Calculated properties

crystal & space group & case & lab value & functional & remark & result \\
\hline
FeCuSi & Cmcm & at 16 GPa & - & PBEsol & - & a 3.845 Å; unit cell dimension b 6.658 Å; unit-cell parameter c 4.850 Å; mass per unit volume 7.889 g/cm³; mean nearest-neighbor separation 2.287 Å; d$_{min}$(Fe–first shell) 2.425 Å \\
CuInSn2O6 & R3 & +1% uniaxial strain along [11-20] & - & r2SCAN & - & a 5.402 Å; unit-cell parameter c 14.69 Å; mass per unit volume 6.821 g/cm³; mean nearest-neighbor separation 2.049 Å; d$_{min}$(In–first shell) 2.137 Å; largest In–ligand distance in the first coordination shell 2.293 Å \\
Ti2NbSiGe5 & C2 & at 8 GPa & - & r2SCAN & - & a 4.815 Å; unit cell dimension b 8.318 Å; unit-cell parameter c 6.660 Å; mass per unit volume 7.220 g/cm³; mean nearest-neighbor separation 2.602 Å; d$_{min}$(Ge–first shell) 2.580 Å \\
Mg$_{5}$ZnS$_{4}$Te$_{2}$ & #156 & - & - & HSE06 & - & a 4.162 Å; unit-cell parameter c 20.36 Å; mass per unit volume 3.101 g/cm³; mean nearest-neighbor separation 2.494 Å \\
vanadium monoselenide & #194 & - & a = 3.58, c = 5.977 Å (diffraction) & r2SCAN & not the ground state & a 3.789 Å; unit-cell parameter c 6.198 Å; mass per unit volume 5.597 g/cm³; mean nearest-neighbor separation 2.681 Å; d$_{min}$(Se–first shell) 2.681 Å; largest Se–ligand distance in the first coordination shell 2.681 Å \\
Cu$_{2}$CoI$_{4}$ & #42 & (001) biaxial strain, ε = +0.75% & - & r2SCAN & - & a 8.620 Å; unit cell dimension b 8.623 Å; unit-cell parameter c 11.68 Å; mass per unit volume 5.306 g/cm³; mean nearest-neighbor separation 2.595 Å; d$_{min}$(Cu–first shell) 2.608 Å \\
Ta$_{2}$Se & #129 & (001) biaxial strain, ε = -2% & unstrained Ta2Se (P4/nmm): a = 3.375, c = 9.832 Å & r2SCAN+D3(BJ) & - & a 3.297 Å; unit-cell parameter c 10.09 Å; mass per unit volume 13.35 g/cm³; mean nearest-neighbor separation 2.693 Å; d$_{min}$(Se–first shell) 2.639 Å; largest Se–ligand distance in the first coordination shell 2.886 Å \\
MgZrF6 & P4/mmm & +1.6% biaxial strain in the (001) plane & - & HSE06 & - & a 4.132 Å; unit-cell parameter c 8.093 Å; mass per unit volume 2.759 g/cm³; mean nearest-neighbor separation 2.007 Å; d$_{min}$(Mg–first shell) 2.066 Å; largest Mg–ligand distance in the first coordination shell 2.136 Å \\
PuF3 & P63/mmc & - & a = 4.095, c = 7.254 Å (LaF3 type (tysonite)), density = 9.488 g/cm³ & PBEsol & - & a 4.070 Å; unit-cell parameter c 7.110 Å; mass per unit volume 9.800 g/cm³; mean nearest-neighbor separation 2.342 Å \\
Mn$_{3}$CoNi$_{4}$ & #123 & (001) biaxial strain, ε = +1.5% & - & PBEsol & - & a 2.461 Å; unit-cell parameter c 14.09 Å; mass per unit volume 8.924 g/cm³; mean nearest-neighbor separation 2.461 Å; d$_{min}$(Co–first shell) 2.461 Å; largest Co–ligand distance in the first coordination shell 2.464 Å \\
Sn$_{2}$Ge$_{5}$Se$_{7}$ & #166 & (0001) biaxial strain, ε = -3% & - & r2SCAN & - & a 3.923 Å; unit-cell parameter c 71.70 Å; mass per unit volume 6.013 g/cm³; mean nearest-neighbor separation 2.819 Å; d$_{min}$(Ge–first shell) 2.778 Å; largest Ge–ligand distance in the first coordination shell 2.800 Å \\
CuAgGa$_{2}$Se$_{4}$ & #5 & - & - & r2SCAN & - & a 8.180 Å; unit cell dimension b 11.15 Å; unit-cell parameter c 5.785 Å; mass per unit volume 5.578 g/cm³; mean nearest-neighbor separation 2.451 Å \\
Ba$_{2}$HfZrF$_{12}$ & #21 & - & - & HSE06 & - & a 7.628 Å; unit cell dimension b 11.37 Å; unit-cell parameter c 5.537 Å; mass per unit volume 5.343 g/cm³; mean nearest-neighbor separation 2.145 Å \\
InFeTiO5 & P-1 & - & - & PBE+U & - & a 5.062 Å; unit cell dimension b 5.856 Å; unit-cell parameter c 7.028 Å \\
CoPt$_{2}$AgAl$_{4}$ & #47 & - & - & PBEsol & - & a 2.984 Å; unit cell dimension b 5.786 Å; unit-cell parameter c 6.464 Å; mass per unit volume 9.891 g/cm³; mean nearest-neighbor separation 2.587 Å \\
Hf$_{4}$Ag$_{3}$AuCu$_{16}$ & #215 & P = 4.5 GPa & - & r2SCAN & - & a 6.837 Å; mass per unit volume 11.70 g/cm³; mean nearest-neighbor separation 2.549 Å; d$_{min}$(Cu–first shell) 2.409 Å; largest Cu–ligand distance in the first coordination shell 2.433 Å; volumetric change -2.572 % \\